Simulation summary

1. NaSc(SeO3)2 (Pnma), on the r2SCAN structure: LC-ωPBE calculated band gap 10.84 eV; vs lab value: optical gap = 5.5 eV (298 K, UV-vis diffuse reflectance)